barium magnesium sulfide (Ba2MgS3) in P-3m1, No. 164 was studied in DFT-PBEsol (remark: without LO-TO splitting), where its highest-frequency Γ mode without LO–TO splitting equals 290 cm⁻¹.
intermetallic NbW in Fd-3m, No. 227 (uniaxial strain ε = -1% along [001]) was studied in DFT-HSE06 (remark: without LO-TO splitting), where its highest-frequency Γ mode without LO–TO splitting equals 260 cm⁻¹.
cesium magnesium arsenide (CsMgAs) in C2/m, No. 12 was studied in DFT-PBEsol (remark: without LO-TO splitting), where its highest-frequency Γ mode without LO–TO splitting equals 289 cm⁻¹.
OS2Sr3 in P-3m1, No. 164 was studied in SevenNet-l3i5 (machine-learned potential) (remark: without LO-TO splitting), where its highest-frequency Γ mode without LO–TO splitting equals 327 cm⁻¹.
YRhC2 in Amm2 (-2% uniaxial strain along [010]) was studied in DFT-r2SCAN (remark: without LO-TO splitting), where its highest-frequency Γ mode without LO–TO splitting equals 1449 cm⁻¹.
strontium bismuth oxide (SrBi2O6) in P-31m, No. 162 ((10-10) biaxial strain, ε = +1.5%) was studied in DFT-PBEsol (remark: without LO-TO splitting), where its highest-frequency Γ mode without LO–TO splitting equals 552 cm⁻¹.
intermetallic Zr3Pt2 in P-3m1, No. 164 was studied in DFT-r2SCAN (remark: without LO-TO splitting), where its highest-frequency Γ mode without LO–TO splitting equals 181 cm⁻¹.
Within PET-OMAD-S (machine-learned potential), cadmium zirconium nitride (Cd2ZrN2) in P-3m1, No. 164 (remark: without LO-TO splitting) is found to have a highest-frequency Γ mode without LO–TO splitting of 564 cm⁻¹.
InS3Si in P-31m, No. 162 ((0001) biaxial strain, ε = +1%) was studied in HSE06+D3 (remark: without LO-TO splitting), where its highest-frequency Γ mode without LO–TO splitting equals 605 cm⁻¹.
intermetallic SrCa2Ag in P4mm, No. 99 was studied in PET-OMat-S (machine-learned potential) (remark: without LO-TO splitting), where its highest-frequency Γ mode without LO–TO splitting equals 143 cm⁻¹.
Within r2SCAN+D3(BJ), PtSn2Se6 in R-3 (remark: without LO-TO splitting) is found to have a highest-frequency Γ mode without LO–TO splitting of 239 cm⁻¹.
Within PET-OMat-S (machine-learned potential), magnesium monosulfide in P42/mnm, No. 136 (remark: without LO-TO splitting) is found to have a highest-frequency Γ mode without LO–TO splitting of 356 cm⁻¹. In the lab, MgS (Fm-3m) shows a highest zone-centre phonon of 240 cm⁻¹ (infrared spectroscopy).
intermetallic Y3Au2Zn in P4/mmm, No. 123 was studied in PET-MAD-S 1.6 (machine-learned potential) (remark: without LO-TO splitting), where its highest-frequency Γ mode without LO–TO splitting equals 162 cm⁻¹.
Within DFT-r2SCAN, rhombohedral trinickel carbide (uniaxial strain ε = +2% along [11-20]) (remark: without LO-TO splitting) is found to have a highest-frequency Γ mode without LO–TO splitting of 689 cm⁻¹.
distrontium stannate in Cmce, No. 64 (pressure: 5 GPa) was studied in rigid-ion Morse (force field) (remark: doubtful; without LO-TO splitting), where its highest-frequency Γ mode without LO–TO splitting equals 926 cm⁻¹.
Sr2Mg2PdPtSi4 in C222 was studied in DFT-HSE06 (remark: without LO-TO splitting), where its highest-frequency Γ mode without LO–TO splitting equals 404 cm⁻¹.
Within DFT-r2SCAN, VNbMoP3 in R3 (+1.6% biaxial strain in the (0001) plane, other dimensions held) (remark: without LO-TO splitting) is found to have a highest-frequency Γ mode without LO–TO splitting of 397 cm⁻¹.
LiAuF4 in I4/mcm was studied in r2SCAN+D3(BJ) (remark: without LO-TO splitting), where its highest-frequency Γ mode without LO–TO splitting equals 588 cm⁻¹.
copper nickel lead oxide (Cu2NiPbO4) in P2/m, No. 10 (same cell size and shape as Cu2NiSnO4) was studied in PET-OMat-S (machine-learned potential) (remark: without LO-TO splitting), where its highest-frequency Γ mode without LO–TO splitting equals 698 cm⁻¹.
Within HSEsol, intermetallic TaNb2Mn3 in P4/mmm, No. 123 (remark: without LO-TO splitting) is found to have a highest-frequency Γ mode without LO–TO splitting of 337 cm⁻¹.
Within DFT-HSE06, zirconium(IV) carbide in P6/mmm, No. 191 (same cell size and shape as ZrO) (remark: without LO-TO splitting) is found to have a highest-frequency Γ mode without LO–TO splitting of 792 cm⁻¹.
PbSeTe4Zn4 in I4/mmm, No. 139 was studied in DFT-r2SCAN (remark: without LO-TO splitting), where its highest-frequency Γ mode without LO–TO splitting equals 150 cm⁻¹.
Within PET-OMat-S (machine-learned potential), CuInBi in P63mc (remark: without LO-TO splitting) is found to have a highest-frequency Γ mode without LO–TO splitting of 138 cm⁻¹.
Within DFT-r2SCAN, intermetallic Hf6PtAl2 in P-62m, No. 189 (remark: without LO-TO splitting) is found to have a highest-frequency Γ mode without LO–TO splitting of 318 cm⁻¹.